{"formula": "Al3N2P", "sg": "Imm2", "case": "+0.8% (001) biaxial strain", "xc": "r²SCAN", "lattice parameter a [Å]": 3.349, "b-axis lattice constant [Å]": 10.16, "lattice parameter c [Å]": 4.639, "volumetric mass density [g/cm3]": 2.944, "⟨dNN⟩ [Å]": 1.974, "shortest Al–neighbor distance in the first coordination shell [Å]": 1.908}
{"formula": "NaLiCdTiO4", "sg": "I-4", "xc": "r²SCAN", "lattice parameter a [Å]": 5.009, "lattice parameter c [Å]": 8.494, "volumetric mass density [g/cm3]": 3.962, "⟨dNN⟩ [Å]": 1.951, "shortest Li–neighbor distance in the first coordination shell [Å]": 2.002, "distance from Li to its farthest first-shell neighbor [Å]": 2.002}
{"formula": "Ba2MgMoO6", "sg": "Fm-3m", "xc": "HSE", "lattice parameter a [Å]": 8.075, "volumetric mass density [g/cm3]": 6.193, "⟨dNN⟩ [Å]": 2.124, "measured": "a = 8.084 Å"}
{"formula": "LaCo2As2", "sg": "Fmmm", "xc": "r²SCAN", "lattice parameter a [Å]": 5.765, "b-axis lattice constant [Å]": 5.767, "lattice parameter c [Å]": 10.37, "volumetric mass density [g/cm3]": 7.830, "⟨dNN⟩ [Å]": 2.512, "average nearest-neighbor distance around As (CN = 4) [Å]": 2.331}
{"formula": "BaCaIr2Ge6", "sg": "Amm2", "case": "at 3 GPa", "xc": "r²SCAN", "lattice parameter a [Å]": 6.300, "b-axis lattice constant [Å]": 6.277, "lattice parameter c [Å]": 10.01, "volumetric mass density [g/cm3]": 8.366, "⟨dNN⟩ [Å]": 2.592, "shortest Ca–neighbor distance in the first coordination shell [Å]": 3.254}
{"formula": "YBiO4", "sg": "C2/c", "xc": "r²SCAN", "lattice parameter a [Å]": 7.216, "b-axis lattice constant [Å]": 11.11, "lattice parameter c [Å]": 5.237, "volumetric mass density [g/cm3]": 7.593, "⟨dNN⟩ [Å]": 2.090, "angle between the a and c axes of the conventional cell [degrees]": 131.1}
{"formula": "EuC2", "sg": "I4/mmm", "case": "+1% (001) biaxial strain", "xc": "GGA-PBEsol", "lattice parameter a [Å]": 3.847, "lattice parameter c [Å]": 6.414, "volumetric mass density [g/cm3]": 6.156, "⟨dNN⟩ [Å]": 1.708, "shortest Eu–neighbor distance in the first coordination shell [Å]": 2.568, "distance from Eu to its farthest first-shell neighbor [Å]": 2.794}
{"formula": "NbSe2Br2", "sg": "P-1", "xc": "r2SCAN+D3(BJ)", "lattice parameter a [Å]": 6.683, "b-axis lattice constant [Å]": 6.735, "lattice parameter c [Å]": 7.416, "volumetric mass density [g/cm3]": 5.229, "⟨dNN⟩ [Å]": 2.540, "measured": "a = 6.66, b = 6.72 Å (on the paper's own axes)"}
{"formula": "Rb2PdTe2", "sg": "Immm", "xc": "r²SCAN", "lattice parameter a [Å]": 4.053, "b-axis lattice constant [Å]": 8.169, "lattice parameter c [Å]": 10.75, "volumetric mass density [g/cm3]": 4.969, "⟨dNN⟩ [Å]": 3.074, "average nearest-neighbor distance around Rb (CN = 17) [Å]": 4.142}
{"formula": "CaSnO3", "sg": "R-3", "case": "+1% biaxial strain in the (0001) plane", "xc": "r²SCAN", "lattice parameter a [Å]": 5.557, "lattice parameter c [Å]": 15.17, "volumetric mass density [g/cm3]": 5.078, "⟨dNN⟩ [Å]": 2.112, "shortest O–neighbor distance in the first coordination shell [Å]": 2.065, "distance from O to its farthest first-shell neighbor [Å]": 2.463, "measured": "unstrained CaSnO3 (R-3): a = 5.487, c = 15.287 Å (diffraction); unstrained CaSnO3 (perovskite type, Pnma): density = 5.572 g/cm³ (X-ray cell volume)"}
{"formula": "NaLiSrSiO4", "sg": "I-4", "case": "-2% (001) biaxial strain", "xc": "r²SCAN", "lattice parameter a [Å]": 5.241, "lattice parameter c [Å]": 6.858, "volumetric mass density [g/cm3]": 3.696, "⟨dNN⟩ [Å]": 1.862, "shortest Si–neighbor distance in the first coordination shell [Å]": 1.640, "distance from Si to its farthest first-shell neighbor [Å]": 1.640}
{"formula": "ZrTiNbN3", "sg": "I4mm", "xc": "r²SCAN", "lattice parameter a [Å]": 3.132, "lattice parameter c [Å]": 13.30, "volumetric mass density [g/cm3]": 6.978, "⟨dNN⟩ [Å]": 2.139, "average nearest-neighbor distance around Zr (CN = 6) [Å]": 2.218}